Computed values

| formula | symmetry | theory | result | experiment |
|---|---|---|---|---|
| Pr₂MoC₂ | No. 136 | DFT-r2SCAN | compression modulus 125 GPa | - |
| CaRuRh2B2 | Cmmm | DFT-PBEsol | volume 12.8 A^3/atom | - |
| Na2ScInBr6 | C2/m | r2SCAN+rVV10 | volume 32.6 A^3/atom | - |
| Mn₂NI | No. 166 | DFT-r2SCAN | volume 16.8 A^3/atom | - |
| Rb₄SbBr | No. 123 | r2SCAN+rVV10 | volume 49.4 A^3/atom | - |
| Pb2ZnWO6 | Imm2 | r2SCANh | theoretical band gap Eg 3.78 eV | - |
| RbAgNi2F6 | R32 | r2SCAN+U | magnetic moment 0.00 μ_B/atom | - |
| HgMn3Te4 | I-42m | DFT-HSE06 | theoretical smallest valence-to-conduction band separation at the same k-point 2.11 eV | - |
| CeMgF₆ | No. 84 | DFT-HSE06 | theoretical band gap Eg 4.42 eV | - |
| kesterite-type Cu₂ZnSnSe₄ | - | r2SCAN+rVV10 | E_form -0.46 eV per atom | formation enthalpy -392 kJ/mol (calorimetry of direct synthesis from the elements) |
| Sc₄N₂S₃ | No. 12 | DFT-r2SCAN | magnetic moment 0.00 μ_B/atom | - |
| Cl₄O₃ | No. 1 | r2SCAN+D4 | theoretical band gap Eg 2.20 eV | - |
| BaCuBi | No. 194 | r2SCAN+rVV10 | compression modulus 45 GPa | - |
| YbPt₅P | No. 123 | DFT-r2SCAN | theoretical density 17.34 g/cc; energy of cohesion 5.63 eV per atom; total DOS at the Fermi energy 0.76 per eV per atom | - |
| CaAlGe | I41md | DFT-r2SCAN | magnetic moment 0.00 μ_B/atom | - |
| NaCaBi | No. 62 | DFT-HSE06 | theoretical smallest valence-to-conduction band separation at the same k-point 0.88 eV; theoretical band gap with SOC 0.37 eV | - |
| CdAl₂SiAs₄ | No. 121 | r2SCAN+rVV10 | magnetic moment 0.00 μ_B/atom | - |
| Cu₃Mn₅O₁₂ | No. 204 | r2SCAN+U | theoretical density 5.91 g/cc; formation energy with respect to competing phases 46 meV per atom | - |
| MgGe₂F₆ | No. 14 | a learned potential, at 300 K with vibrations, on a structure that the potential relaxed and DFT didn't | MLIP atomic volume at room temperature with phonon contributions 18.70 A^3/atom | - |
| PtI2 | P41212 | r2SCAN+rVV10 | theoretical band gap Eg 0.98 eV | - |
| Li₂HgCdO₂BrCl | No. 51 | DFT-PBE | E_form -1.18 eV per atom | - |
| Cs₃TlTeS | No. 31 | DFT-PBE | theoretical band gap Eg 1.68 eV | - |
| Mn₃FeSe₅ | No. 8 | DFT-r2SCAN | volume 23.0 A^3/atom | - |
| CsAlTi₂O₆ | No. 71 | r2SCAN+rVV10 | volume 13.9 A^3/atom | - |